We ran DFT (PBEsol) on B1 LiCl (external pressure of 5 GPa) and found that its polycrystalline Poisson's ratio ν (Hill average) is 0.246, its longitudinal sound velocity vl (polycrystalline) is 6.477 km/s, its speed of sound (shear waves, polycrystal) is 3.758 km/s and its Debye temperature derived from elastic moduli is 509.2 K. Measurements on LiCl (Fm-3m) at ambient pressure find a longitudinal speed of sound of 5.26 km/s (298 K) and a Debye temperature of 422 K (calorimetric, low-temperature limit). Measurements on LiCl (rock salt, Fm-3m) at ambient pressure find a Poisson's ratio of 0.248 (295 K, Hill average of measured single-crystal constants, ultrasonic pulse) and a transverse speed of sound of 3.108 km/s (300 K, Hill average of single-crystal constants, ultrasonic pulse).
When Be5Pt in F-43m is calculated with DFT (PBEsol), the polycrystalline Poisson's ratio ν (Hill average) is 0.134, the longitudinal sound velocity vl (polycrystalline) is 7.256 km/s, the speed of sound (shear waves, polycrystal) is 4.718 km/s and the Debye temperature derived from elastic moduli is 748.0 K.
We ran DFT (PBEsol) on rock salt LiF and found that its polycrystalline Poisson's ratio ν (Hill average) is 0.209, its longitudinal sound velocity vl (polycrystalline) is 7.381 km/s, its speed of sound (shear waves, polycrystal) is 4.475 km/s and its Debye temperature derived from elastic moduli is 735.6 K. When it is measured, the Poisson's ratio is 0.225, the longitudinal speed of sound is 7.2 km/s (298 K), the transverse speed of sound is 4.301 km/s (rock salt, 295 K, adiabatic, Hill average from single-crystal constants, ultrasonic pulse) and the Debye temperature is 735 K (rocksalt, calorimetric, low-temperature limit).
When zinc blende CdTe in F-43m (+1.2% (001) biaxial strain) is calculated with DFT (PBEsol), the polycrystalline Poisson's ratio ν (Hill average) is 0.343, the longitudinal sound velocity vl (polycrystalline) is 3.203 km/s, the speed of sound (shear waves, polycrystal) is 1.567 km/s and the Debye temperature derived from elastic moduli is 160.8 K. Experiment gives unstrained CdTe (F-43m) a longitudinal speed of sound of 3.08 km/s. Experiment gives unstrained CdTe (zincblende, F-43m) a Poisson's ratio of 0.41, a transverse speed of sound of 1.7 km/s (300 K) and a Debye temperature of 160 K (calorimetric, low-temperature limit).
When cubic Na2S is calculated with DFT (PBEsol), the polycrystalline Poisson's ratio ν (Hill average) is 0.243, the longitudinal sound velocity vl (polycrystalline) is 5.352 km/s, the speed of sound (shear waves, polycrystal) is 3.118 km/s and the Debye temperature derived from elastic moduli is 362.3 K.
When 3C-SiC (external pressure of 10 GPa) is calculated with DFT (PBEsol), the polycrystalline Poisson's ratio ν (Hill average) is 0.198, the longitudinal sound velocity vl (polycrystalline) is 12.44 km/s, the speed of sound (shear waves, polycrystal) is 7.629 km/s and the Debye temperature derived from elastic moduli is 1167 K. Measurements on SiC (3C (β), F-43m) at ambient pressure find a Poisson's ratio of 0.14. Measurements on SiC (3C, F-43m) at ambient pressure find a Debye temperature of 1200 K (quoted as acoustic-phonon Debye temperature, approximate). Measurements on SiC (P63mc) find a transverse speed of sound of 7.64 km/s (ceramic, pressureless sintered Enhanced Hexoloy, residual porosity, density 3.156 g/cm3, ultrasonic). Measurements on SiC (cubic, F-43m) at ambient pressure find a longitudinal speed of sound of 11.2 km/s.
We ran PET-OMAD-S (machine-learned potential) on zinc blende BN and found that its polycrystalline Poisson's ratio ν (Hill average) is 0.146, its longitudinal sound velocity vl (polycrystalline) is 15.20 km/s, its speed of sound (shear waves, polycrystal) is 9.784 km/s and its Debye temperature derived from elastic moduli is 1774 K. Experiment gives it a Poisson's ratio of 0.12 (cubic), a longitudinal speed of sound of 16365 m/s, or 16.365 km/s (cubic, polycrystal, sintered single-phase compact), a transverse speed of sound of 11200 m/s (zinc blende, orientational average, inelastic X-ray scattering) and a Debye temperature of 1730 K (cubic, zinc blende).
When sphalerite ZnSe is calculated with DFT (PBEsol), the polycrystalline Poisson's ratio ν (Hill average) is 0.310, the longitudinal sound velocity vl (polycrystalline) is 4.404 km/s, the speed of sound (shear waves, polycrystal) is 2.312 km/s and the Debye temperature derived from elastic moduli is 273.5 K. Measurements on it find a Poisson's ratio of 0.28 (sphalerite, CVD material), a longitudinal speed of sound of 4.37 km/s, a transverse speed of sound of 2.46 km/s and a Debye temperature of 289 K (calorimetric, low-temperature heat capacity).
When antifluorite Li2Se in Fm-3m (+1% biaxial strain in the (001) plane) is calculated with DFT (PBEsol), the polycrystalline Poisson's ratio ν (Hill average) is 0.187, the longitudinal sound velocity vl (polycrystalline) is 4.861 km/s, the speed of sound (shear waves, polycrystal) is 3.017 km/s and the Debye temperature derived from elastic moduli is 379.3 K.
When cubic BAs in F-43m (at 5 GPa) is calculated with DFT (PBEsol), the polycrystalline Poisson's ratio ν (Hill average) is 0.169, the longitudinal sound velocity vl (polycrystalline) is 7.909 km/s, the speed of sound (shear waves, polycrystal) is 4.992 km/s and the Debye temperature derived from elastic moduli is 693.5 K. When BAs (cubic, F-43m) at ambient pressure is measured, the Poisson's ratio is 0.22. When BAs (zincblende, F-43m) at ambient pressure is measured, the Debye temperature is 800 K.
We ran PET-OMAD-S (machine-learned potential) on A15 Mo3Ge in Pm-3n and found that its polycrystalline Poisson's ratio ν (Hill average) is 0.278, its longitudinal sound velocity vl (polycrystalline) is 6.246 km/s, its speed of sound (shear waves, polycrystal) is 3.463 km/s and its Debye temperature derived from elastic moduli is 468.2 K. Experimentally, it has a Debye temperature of 510 K (polycrystal, calorimetric, low-temperature specific heat).
When Ca3GeAs in Pm-3m is calculated with PW91, the polycrystalline Poisson's ratio ν (Hill average) is 0.256, the longitudinal sound velocity vl (polycrystalline) is 4.677 km/s, the speed of sound (shear waves, polycrystal) is 2.677 km/s and the Debye temperature derived from elastic moduli is 276.1 K.
We ran DFT (PBE) on cubic BaSnO3 (external pressure of 10 GPa) and found that its polycrystalline Poisson's ratio ν (Hill average) is 0.259, its longitudinal sound velocity vl (polycrystalline) is 6.664 km/s, its speed of sound (shear waves, polycrystal) is 3.800 km/s and its Debye temperature derived from elastic moduli is 525.5 K. Experiment gives BaSnO3 (Pm-3m) at ambient pressure a Poisson's ratio of 0.22 (ceramic, 298 K, 95% dense, derived from measured E and G) and a longitudinal speed of sound of 6.373 km/s (polycrystal, 95% dense, ultrasonic pulse-echo). Experiment gives BaSnO3 (cubic, Pm-3m) a Debye temperature of 497 K (single crystal, calorimetric, undoped, flux-grown, specific heat). Experiment gives BaSnO3 (cubic, Pm-3m) at ambient pressure a transverse speed of sound of 3333 m/s, or 3.333 km/s (single crystal, 298 K).
When B1 LaSb is calculated with DFT (PBEsol), the polycrystalline Poisson's ratio ν (Hill average) is 0.269, the longitudinal sound velocity vl (polycrystalline) is 3.929 km/s, the speed of sound (shear waves, polycrystal) is 2.209 km/s and the Debye temperature derived from elastic moduli is 226.9 K. Experiment gives it a Debye temperature of 211 K.
When diamond-cubic Ge in Fd-3m (at 4 GPa) is calculated with DFT (PBEsol), the polycrystalline Poisson's ratio ν (Hill average) is 0.251, the longitudinal sound velocity vl (polycrystalline) is 5.291 km/s, the speed of sound (shear waves, polycrystal) is 3.053 km/s and the Debye temperature derived from elastic moduli is 362.1 K. Measurements on Ge (Fd-3m) at ambient pressure find a Poisson's ratio of 0.28, a longitudinal speed of sound of 5.41 km/s and a transverse speed of sound of 3.26 km/s. Measurements on Ge (cubic, Fd-3m) at ambient pressure find a Debye temperature of 366 K (300 K).
When fluorite-type HgF2 is calculated with r²SCAN+rVV10, the polycrystalline Poisson's ratio ν (Hill average) is 0.411, the longitudinal sound velocity vl (polycrystalline) is 3.861 km/s, the speed of sound (shear waves, polycrystal) is 1.498 km/s and the Debye temperature derived from elastic moduli is 208.9 K.
We ran DFT (LDA) on rock salt KBr in Fm-3m and found that its polycrystalline Poisson's ratio ν (Hill average) is 0.295, its longitudinal sound velocity vl (polycrystalline) is 3.303 km/s, its speed of sound (shear waves, polycrystal) is 1.780 km/s and its Debye temperature derived from elastic moduli is 185.4 K. When it is measured, the Poisson's ratio is 0.282 (isotropic average of measured elastic constants), the longitudinal speed of sound is 3.051 km/s (rock salt, single crystal, 300 K, Hill average of single-crystal constants, ultrasonic pulse), the transverse speed of sound is 1.685 km/s (NaCl structure, polycrystal, derived from elastic constants and density, VRH average) and the Debye temperature is 174 K (calorimetric, limit T to 0 K).
We ran DFT (PBEsol) on rock salt CdO and found that its polycrystalline Poisson's ratio ν (Hill average) is 0.349, its longitudinal sound velocity vl (polycrystalline) is 5.085 km/s, its speed of sound (shear waves, polycrystal) is 2.448 km/s and its Debye temperature derived from elastic moduli is 348.2 K. Measurements on it find a Debye temperature of 255 K (NaCl type, 298 K, diffraction, X-ray Debye-Waller factors).
When fcc Rh is calculated with PET-OMAD-S (machine-learned potential), the polycrystalline Poisson's ratio ν (Hill average) is 0.234, the longitudinal sound velocity vl (polycrystalline) is 6.355 km/s, the speed of sound (shear waves, polycrystal) is 3.745 km/s and the Debye temperature derived from elastic moduli is 519.2 K. As measured, Rh (Fm-3m) has a Poisson's ratio of 0.27, a longitudinal speed of sound of 6190 m/s, or 6.19 km/s (fcc, 293 K), a transverse speed of sound of 3465 m/s (polycrystal, 293 K) and a Debye temperature of 480 K (compiled low-temperature limit).
We ran DFT (PBE) on rock salt PbSe in Fm-3m and found that its polycrystalline Poisson's ratio ν (Hill average) is 0.256, its longitudinal sound velocity vl (polycrystalline) is 3.247 km/s, its speed of sound (shear waves, polycrystal) is 1.860 km/s and its Debye temperature derived from elastic moduli is 198.1 K. In experiments on it, the Poisson's ratio is 0.28, the longitudinal speed of sound is 3200 m/s, or 3.2 km/s (300 K, ultrasonic pulse-echo), the transverse speed of sound is 1760 m/s (NaCl type) and the Debye temperature is 144 K.
We ran DFT (PBE) on rock salt BaSe in Fm-3m and found that its polycrystalline Poisson's ratio ν (Hill average) is 0.254, its longitudinal sound velocity vl (polycrystalline) is 3.642 km/s, its speed of sound (shear waves, polycrystal) is 2.092 km/s and its Debye temperature derived from elastic moduli is 207.5 K.
When perovskite KMgF3 is calculated with PET-OMAD-S (machine-learned potential), the polycrystalline Poisson's ratio ν (Hill average) is 0.237, the longitudinal sound velocity vl (polycrystalline) is 6.512 km/s, the speed of sound (shear waves, polycrystal) is 3.824 km/s and the Debye temperature derived from elastic moduli is 540.6 K. As measured, it has a Poisson's ratio of 0.233 (cubic perovskite, 293 K, Hill average of single-crystal elastic constants, ultrasonic pulse), a longitudinal speed of sound of 6.683 km/s (perovskite, single crystal, 298 K, Hill average of single-crystal constants, ultrasonic pulse), a transverse speed of sound of 3.87 km/s (perovskite structure, polycrystal) and a Debye temperature of 557 K (perovskite, single crystal, 298 K, from elastic constants, from Hill average velocities, ultrasonic pulse).
When half-Heusler VCoSn is calculated with DFT (PBEsol), the polycrystalline Poisson's ratio ν (Hill average) is 0.337, the longitudinal sound velocity vl (polycrystalline) is 5.526 km/s, the speed of sound (shear waves, polycrystal) is 2.740 km/s and the Debye temperature derived from elastic moduli is 365.7 K.
When Li3AuO in Pm-3m is calculated with DFT (PBEsol), the polycrystalline Poisson's ratio ν (Hill average) is 0.238, the longitudinal sound velocity vl (polycrystalline) is 4.027 km/s, the speed of sound (shear waves, polycrystal) is 2.362 km/s and the Debye temperature derived from elastic moduli is 341.4 K.